| Formula | Space group | Case | lab value | Theory | Result |
|---|---|---|---|---|---|
| IrCo4 | I4/m | - | - | PBEsol | lattice constant a 5.590 Å; lattice constant c 3.527 Å; density 12.90 g/cm³; mean distance to the nearest neighbour 2.462 Å |
| TaNbW6S12Se4 | Imm2, orthorhombic | - | - | rVV10 | lattice constant a 3.278 Å; lattice constant b 50.51 Å; lattice constant c 5.678 Å; density 7.338 g/cm³; mean distance to the nearest neighbour 2.489 Å |
| MoWPt4Si6 | Pm, monoclinic | biaxial ε∥ = -1%, (001) plane | - | r2SCAN | lattice constant a 5.445 Å; lattice constant b 3.464 Å; lattice constant c 9.264 Å; density 11.68 g/cm³; mean distance to the nearest neighbour 2.431 Å; shortest distance from Mo to its first shell of neighbours 2.515 Å |
| LuTaSe4 | P2/c, monoclinic | under an applied pressure of 0.5 GPa | - | HSE06 | lattice constant a 6.453 Å; lattice constant b 6.917 Å; lattice constant c 6.709 Å; density 7.659 g/cm³; mean distance to the nearest neighbour 2.554 Å; shortest distance from Ta to its first shell of neighbours 2.425 Å |
| TiNbZn4 | F-43m, cubic | - | - | r2SCAN | lattice constant a 7.069 Å; density 7.566 g/cm³; mean distance to the nearest neighbour 2.643 Å; shortest distance from Nb to its first shell of neighbours 2.931 Å; longest distance from Nb to its first shell of neighbours 3.061 Å |
| ordered WSe1.25Te0.75 | Cm, monoclinic | +1.2% uniaxial deformation along [010] | - | r²SCAN+D3(BJ) | lattice constant a 27.71 Å; lattice constant b 3.426 Å; lattice constant c 5.832 Å; density 9.243 g/cm³; mean distance to the nearest neighbour 2.575 Å; shortest distance from Te to its first shell of neighbours 2.708 Å |
| C6H4S4 | P-1 | - | a = 8.31, b = 12.78, c = 7.958 Å (100 K, X-ray diffraction, on the paper's own axes) | r²SCAN+D3(BJ) | lattice constant a 7.817 Å; lattice constant b 8.318 Å; lattice constant c 12.71 Å; density 1.713 g/cm³; mean distance to the nearest neighbour 1.307 Å; shortest distance from C to its first shell of neighbours 1.080 Å |
| ordered Sn0.3Ge0.7 | I-4m2, tetragonal | - | - | r2SCAN | lattice constant a 4.198 Å; lattice constant c 29.93 Å; density 5.444 g/cm³; mean distance to the nearest neighbour 2.556 Å |
| Sc3InGaN5 | Imm2 | -4.5% biaxial strain in the (001) plane | - | HSE06 | lattice constant a 3.018 Å; lattice constant b 4.315 Å; lattice constant c 16.19 Å; density 6.133 g/cm³; mean distance to the nearest neighbour 2.149 Å; shortest distance from Ga to its first shell of neighbours 2.111 Å |
| Mn3B4 | Immm | - | a = 2.96, b = 3.032, c = 12.86 Å (diffraction, on the paper's own axes), density = 5.99 g/cm³ (X-ray density) | PBEsol | lattice constant a 2.917 Å; lattice constant b 2.935 Å; lattice constant c 12.63 Å; density 6.388 g/cm³; mean distance to the nearest neighbour 1.905 Å; shortest distance from B to its first shell of neighbours 1.704 Å |
| Ti2W5 | Fmmm, orthorhombic | biaxial ε∥ = -2.25%, (001) plane | - | r2SCAN | lattice constant a 3.099 Å; lattice constant b 4.408 Å; lattice constant c 31.99 Å; density 15.43 g/cm³; mean distance to the nearest neighbour 2.694 Å; shortest distance from Ti to its first shell of neighbours 2.694 Å |
| gamma-Ca2SiO4 | Pnma | - | a = 11.214, b = 6.758, c = 5.076 Å (gamma orthorhombic, powder, Pnma setting, X-ray diffraction, on the paper's own axes), density = 2.97 g/cm³ (γ (shannonite)) | r2SCAN | lattice constant a 11.23 Å; lattice constant b 6.764 Å; lattice constant c 5.087 Å; density 2.959 g/cm³; mean distance to the nearest neighbour 1.831 Å |
| bromoform (CHBr3) | P63, hexagonal | under an applied pressure of 3 GPa | - | HSE06+D3 | lattice constant a 6.033 Å; lattice constant c 6.518 Å; density 4.085 g/cm³; mean distance to the nearest neighbour 1.579 Å; shortest distance from H to its first shell of neighbours 1.083 Å; longest distance from H to its first shell of neighbours 1.083 Å |
| C12H12CrO6 | R3, rhombohedral | under an applied pressure of 1.5 GPa | C12H12CrO6 (R3) at ambient pressure: a = 12.698, c = 6.858 Å (293 K, diffraction) | r²SCAN+D3(BJ) | lattice constant a 12.01 Å; lattice constant c 6.597 Å; density 1.839 g/cm³; mean distance to the nearest neighbour 1.135 Å; shortest distance from H to its first shell of neighbours 0.988 Å; longest distance from H to its first shell of neighbours 1.092 Å |
| Ti4NiRh | P4/mmm | - | - | r2SCAN | lattice constant a 3.029 Å; lattice constant c 9.728 Å; density 6.569 g/cm³; mean distance to the nearest neighbour 2.645 Å; shortest distance from Rh to its first shell of neighbours 2.673 Å; longest distance from Rh to its first shell of neighbours 2.673 Å |
| C8H18N2O4 | C2/m, monoclinic | under an applied pressure of 1 GPa | C8H18N2O4 (C2/m): a = 13.17, b = 7.182, c = 5.798 Å (single crystal, 298 K, single-crystal X-ray diffraction, on the paper's own axes) | r²SCAN+D3(BJ) | lattice constant a 13.30 Å; lattice constant b 6.562 Å; lattice constant c 5.653 Å; density 1.422 g/cm³; mean distance to the nearest neighbour 1.117 Å; shortest distance from H to its first shell of neighbours 1.061 Å |